Q: What does PBEsol give for WNb3CN2 (space group Imm2)?
A: The cell volume per atom is 11.6 Å^3/atom.

Task: estimate the r2SCAN+rVV10+SOC result for Mg3CdS4 (space group R-3m).
Answer: calculated band gap 2.40 eV

Q: What does HISS give for La2PdCuGe2 (space group P-6m2)?
A: The D(E) averaged from about 0.2 eV below to about 0.2 eV above E_F is 0.320 states/eV per atom.

Task: estimate the r²SCAN result for KLaSrSSe2 (space group Cmcm).
Answer: CBM effective mass 0.77 mₑ

Task: estimate the LDA result for MoPt2-type Pt2V.
Answer: D(E) averaged from about 0.2 eV below to about 0.2 eV above E_F 0.696 states/eV per atom and mean Fermi velocity ⟨v_F⟩ 4.596 10⁵ m/s

Task: estimate the r2SCAN+D3(BJ) result for MoTiSSe3 (space group P3m1) (biaxial ε_∥ = -0.8%, (0001) plane).
Answer: lattice parameter a 3.324 Å, unit-cell edge length c 12.69 Å, density 5.642 g/cm³, ⟨d_NN⟩ 2.490 Å, shortest Se–X distance (X in the first shell) 2.528 Å and first-shell Se bond distance (max.) 2.553 Å

Task: estimate the HSE06 result for Na2AgAuTe2 (space group P-6m2).
Answer: cell volume per atom 27.0 Å^3/atom

Task: estimate the PBEsol result for InCu2BSe4 (space group I-4) (remark: doubtful).
Answer: average ε_∞ 11.42 and isotropically averaged refractive index n(λ → ∞) 3.380

Task: estimate the PET-OMat-S (machine-learned potential) result for TaVMo2 (space group Cmmm).
Answer: heat of formation -0.08 eV/atom

Task: estimate the HSE06 result for HgAuCsTe2 (space group Cmme) (remark: without LO-TO splitting).
Answer: highest optical phonon frequency at Γ 193 cm⁻¹

Task: estimate the HISS result for FeGa (space group Pm-3m) (remark: doubtful: the run may have ended in a false, metastable or unconverged electronic or spin state; without LO-TO splitting).
Answer: highest optical phonon frequency at Γ 213 cm⁻¹

Measurements on CuSr2O3 (Immm) find an optical gap of 1.5 eV (roughly, the absorption edge, at an unstated temperature).
Q: What does LDA give for CuSr2O3 (space group Immm)?
A: The calculated band gap is 0.00 eV.

Q: What does PBEsol give for AgZn3Pt4La2 (space group C222)?
A: The heat of formation is -0.70 eV/atom.

Task: estimate the LDA result for Al2MoTi5C4 (space group P3m1) (remark: doubtful: it includes the strain energy of another functional's geometry).
Answer: heat of formation -0.77 eV/atom

In experiments on AgBr (Fm-3m), the volume is 24.04 Å³/atom (diffraction).
Task: estimate the r²SCAN result for rock-salt AgBr (space group Fm-3m).
Answer: cell volume per atom 24.2 Å^3/atom

Task: estimate the PBEsol result for ZrHf3Sc (space group Cm).
Answer: longitudinal acoustic velocity (polycrystalline average) 3.812 km/s, aggregate shear-wave velocity V_S 2.007 km/s and θ_D from elastic constants 239.0 K

Q: What does MACE-MPA-0 (machine-learned potential) give for HfAl2ZnO6 (space group R3)?
A: The heat of formation is -2.92 eV/atom.

Q: What does HSE06 give for Sn4As7N (space group R3)?
A: The calculated band gap is 0.00 eV.

Q: What does r²SCAN give for L12 FeNi3 (space group Pm-3m) (under biaxial strain of +2.4% in the (001) plane, other dimensions fixed)?
A: The ⟨d_NN⟩ is 2.515 Å, the shortest Ni–X distance (X in the first shell) is 2.515 Å and the first-shell Ni bond distance (max.) is 2.544 Å.

Task: estimate the r²SCAN result for Pb3Zn2S5 (space group C2/m).
Answer: directionally averaged hole effective mass (harmonic mean) 0.347 mₑ

Task: estimate the optPBE-vdW result for Sn2HfS5Se (space group P3m1).
Answer: calculated band gap 0.68 eV

Q: What does r²SCAN give for AlGa3N2P2 (space group Cmm2)?
A: The cell volume per atom is 15.3 Å^3/atom.

Q: What does HSE06 give for CuLuOTe (space group P4/nmm)?
A: The cell volume per atom is 18.2 Å^3/atom.

Q: What does PET-MAD-S 1.6 (machine-learned potential) give for Ti3MoCN (space group Amm2)?
A: The lowest optical-branch frequency at the BZ center (negative for an imaginary mode) is 121.5 cm⁻¹.